At the r²SCAN level, As2Ca3PS3Y3 [Cm] shows a volume of 24.0 Å³/atom.

According to r²SCAN, AuPd2Zr [I4/mmm] has a volume of 16.7 Å³/atom.

At the r²SCAN level, Ca4GeSe2Te3 [P1] shows a volume of 29.6 Å³/atom.

At the MACE-MPA-0 (machine-learned potential) level, Ag3Cu2 [I4/mmm] shows a volume of 15.6 Å³/atom.

According to PBEsol, Cs3RbHg4 [P1] has a volume of 44.7 Å³/atom.

According to rigid-ion Morse (force field), Ca3O8SrZn4 [Pm] has a volume of 12.5 Å³/atom.

According to PET-MAD-S 1.6 (machine-learned potential), Ag3Te [P63/mmc] has a volume of 20.7 Å³/atom.

At the PET-OMat-S (machine-learned potential) level, GdCuGa3 [I4mm] shows a volume of 18.4 Å³/atom. As measured, it has a volume of 17.87 Å³/atom (293 K, diffraction).

At the r²SCAN level, As2Ca [P21/m] shows a volume of 23.1 Å³/atom.

According to r²SCAN, Co3Fe [R-3m] has a volume of 11.1 Å³/atom.

At the SevenNet-0 (machine-learned potential) level, BaAlNbO5 [C2/c] shows a volume of 14.7 Å³/atom.

At the PBEsol level, Ga4TaW2 [C2/m] shows a volume of 15.3 Å³/atom.

At the PBEsol level, TiW2 [I4/mmm] shows a volume of 15.6 Å³/atom.

According to PET-OMat-S (machine-learned potential), BiInSb [P63/mmc] has a volume of 30.6 Å³/atom.

According to PET-OMAD-S (machine-learned potential), C4Zr5 [R-3m] has a volume of 14.2 Å³/atom.

According to r²SCAN, MgN2Sn [I-42d] has a volume of 13.9 Å³/atom.

According to PET-OMAD-S (machine-learned potential), LaSiZr [P4/nmm] has a volume of 24.1 Å³/atom.

At the PBEsol level, BaPb6Pd2Sr [Amm2] shows a volume of 28.8 Å³/atom.

At the PET-OMAD-S (machine-learned potential) level, Ge4SSe4Sn [R3m] shows a volume of 22.3 Å³/atom.

According to PBEsol, AgAu4Ga2La [R-3m] has a volume of 19.4 Å³/atom.

According to rVV10, Al2PtRh [P4/mmm] has a volume of 14.4 Å³/atom.

At the PET-MAD-S 1.6 (machine-learned potential) level, AlSe2Y3 [Immm] shows a volume of 25.7 Å³/atom.

According to r²SCAN, Al2Ir2MgNiZr3 [Amm2] has a volume of 17.2 Å³/atom.

At the r²SCAN-L level, Ga3In5 [Fmmm] shows a volume of 24.1 Å³/atom.

At the PET-OMat-S (machine-learned potential) level, Ga2SSi [I-42d] shows a volume of 22.3 Å³/atom.

According to PBEsol, BCePt2Rh [P4/mmm] has a volume of 15.7 Å³/atom.

At the EAM (force field) level, Ni4PtZr [F-43m] shows a volume of 12.7 Å³/atom.

According to r²SCAN, Al7Ca3Cu2 [C2/m] has a volume of 19.0 Å³/atom.

At the PET-MAD-S 1.6 (machine-learned potential) level, Ca2MgN4W [Pmn21] shows a volume of 15.4 Å³/atom.

At the r²SCAN level, Au2BaCa [P4/mmm] shows a volume of 27.3 Å³/atom.

According to PBEsol, Co3Nb [R-3m] has a volume of 11.5 Å³/atom.

According to HSE06, orthorhombic GeMgN2 [Pna21] has a volume of 11.7 Å³/atom.